- MgPdF4 in Cmmm, +1% isotropic strain within the (010) plane: PW91 volume per atom 13 Å3/atom
- Si3GeSn2 in Imm2, uniaxial strain ε = +1.5% along [010]: PBEsol volume per atom 25 Å3/atom
- PrO2 in Fm-3m: AM05 volume per atom 15 Å3/atom [experiment: volume = 13.08 Å³/atom (diffraction)]
- In4Ga3P5As2 in R3m: PW91 volume per atom 25 Å3/atom